Simulation summary

Sc2InN3 [I4/mmm], (001) in-plane biaxial strain of +1.5% | PET-OMat-S (machine-learned potential) | E_strain 5.268 meV atom⁻¹ | average in-plane stress (tensile positive) 4.494 GPa
TaW3 [Pm-3m] | revPBE | DOS within ~0.2 eV of EF 1.362 states/eV per atom | mean Fermi velocity ⟨vF⟩ 3.551 10⁵ m/s
BN [Fmm2], at 4 GPa | GFN1-xTB (tight binding) | directionally averaged hole effective mass (harmonic mean) 1.442 m_0
C [R-3m], at 2 GPa | DFT-HSE06 | theoretical band gap 0.00 eV [experimental value: C (diamond, Fd-3m) at ambient pressure: band gap = 5.6 eV (0 K)]
half-Heusler LiZnAs, (001) in-plane biaxial strain of -2% | DFT (LDA) | theoretical band gap 0.75 eV [experimental value: unstrained LiZnAs (F-43m): band gap = 1.51 eV]
HfN [P63/mmc] | DFT-r2SCAN (remark: without LO-TO splitting) | highest optical phonon frequency at Γ 648 cm-1
rock-salt LiF | PET-OMAD-S (machine-learned potential) | V/N 8.0 Å3/atom [experimental value: volume = 8.17 Å³/atom (diffraction)]
InAuCuSb [P3m1] | DFT-PBEsol | incompressibility 95 GPa
CaGaO [P4/nmm] | DFT-PBEsol | ΔHf -1.82 eV atom⁻¹
ε-TiH2 [I4/mmm] | DFT-r2SCAN | DOS within ~0.2 eV of EF 0.339 states/eV per atom | unscreened plasma energy averaged over polarisation directions 3.236 eV | ab-plane unscreened plasma frequency 3.174 eV | c-axis unscreened plasma energy 3.359 eV | direction-averaged ρλ 16.05 10⁻¹⁶ Ω m² | (ρλ)_ab 16.68 10⁻¹⁶ Ω m²
PbSiO4 [I41md] | DFT (LDA) (remark: doubtful: it includes the strain energy of another functional's geometry) | formation energy referenced to the P42/mnm phases of PbO2 and SiO2 191.1 meV atom⁻¹
cubic VFeSb, at 4 GPa | DFT-PBEsol | lowest zone-center optical phonon frequency (negative if imaginary) 233.2 cm-1 | lattice thermal conductivity (κxx + κyy + κzz)/3 at room temperature 27.40 W/(m·K) | average κL at room temperature (isotopically pure) 27.73 W/(m·K) [experimental value: VFeSb (half-Heusler, F-43m) at ambient pressure: thermal conductivity = 13 W/(m K) (298 K)]
TiVCN [P3m1] | WC | net spin moment 0.19 μB per atom
GaBNP [P3m1] | TPSS | V/N 11.9 Å3/atom
PbAl2C2 [P-3m1] | revPBE | DOS within ~0.2 eV of EF 0.234 states/eV per atom
CaAl2Si2-type BaCd2As2 | DFT (LDA) | V/N 25.9 Å3/atom